| compound | space group | system | theory | remark | result | experimental value |
|---|---|---|---|---|---|---|
| (010) monoclinic Al5GaSb6 surface | Cm, #8 | film 13.2 angstroms in thickness | vdW-DF2 | - | calculated band gap 0.92 eV | - |
| rhombohedral PbCdTe2 | R-3m, #166 | neutral H_i, 28-site supercell | DFT (r2SCAN) | - | density of states within about 0.4 eV of the Fermi energy 0.121 states/eV per atom | - |
| 2H-zinc monoselenide | - | - | DFT (r2SCAN) | - | calculated band gap 1.92 eV | band gap = 2.8 eV (wurtzite) |
| HfZrO4 | P21/c | neutral Zr vacancy, 36-atom cell, from the pure elements | DFT (PBEsol) | - | formation energy 17.44 eV | - |
| tetragonal HfZrC2 | P4/mmm, #123 | - | DFT (PBE) | doubtful: it includes the strain energy of another functional's geometry | formation energy from the elements -0.99 eV/atom | - |
| Bi2Te3 | R-3m | Pb substituting for Bi, 25% Pb | revPBE+D3(BJ) | - | calculated maximum gap around the Fermi energy 0.254 eV; calculated energy gap between occupied and unoccupied states 0.000 eV | undoped Bi2Te3 (rhombohedral tetradymite, R-3m): band gap = 0.13 eV (earlier experiments) |
| cubic CoFe | Pm-3m, #221 | - | DFT (PBE) | doubtful | mean Fermi speed 3.476 10⁵ m/s | - |
| hexagonal tantalum(IV) telluride | P6_3/mmc, #194 | nanosheet, 5L | PBE+D3(BJ) | - | average nearest-neighbour interatomic distance 2.783 Å; geometric thickness (center to center of the outermost atoms) 30.10 Å; average interlayer spacing 6.599 Å | - |
| rhombohedral TaNb2HfC3 | R3m, #160 | neutral v_C (next to 3 Hf and 3 Ta), 28 atoms per supercell, pure elements as reference | r²SCAN+SOC | doubtful: it includes the strain energy of another functional's geometry | formation energy 2.00 eV | - |
| cubic Si7C | P-43m, #215 | neutral Si_C, 32-site supercell | DFT (PBE) | - | mean radial shift ⟨Δr⟩ of the defect's first neighbours (negative if inward) 0.355 Å; largest displacement of a host atom 0.355 Å | - |
| (100) orthorhombic Ti8CN3 surface | Cmmm, #65 | film 10.4 angstroms in thickness | DFT (LDA) | - | density of states within about 0.2 eV of the Fermi energy 0.855 states/eV per atom | - |
| NbWCr2N2 | P4mm | (110) surface, 8.5 Å film | DFT (PBE) | doubtful | density of states within about 0.2 eV of the Fermi energy 0.658 states/eV per atom | - |
| (11-20) hexagonal NiPt surface | P-6m2, #187 | film 5.4 angstroms in thickness | AM05 | - | density of states within about 0.2 eV of the Fermi energy 1.942 states/eV per atom; spin polarization near E_F -64.43 %; largest local magnetic moment (spin contribution) 0.858 Bohr magnetons | - |
| monoclinic Ti6CN5 | C2/m, #12 | - | DFT (PBE) | - | separation of the closest pair of atoms 2.109 Å | - |
| hexagonal niobium(IV) selenide | P6_3/mmc, #194 | nanosheet, 1-layer slab | PET-OMat-S (machine-learned potential) | doubtful: it includes the strain energy of another functional's geometry | formation energy from the elements -0.84 eV/atom | - |
| (11-20) trigonal SnGe2S3 surface | P3m1, #156 | film 7.7 angstroms in thickness | DFT (LDA) | - | calculated band gap 0.83 eV | - |